First-principles data

Compound, Symmetry, Method, Formation energy [eV/atom], measured
Zr₂Ga, "I4/mcm, #140", vdW-DF2, -0.33, "formation enthalpy = -160 kJ/mol (give or take 0.022, by direct synthesis calorimetry)"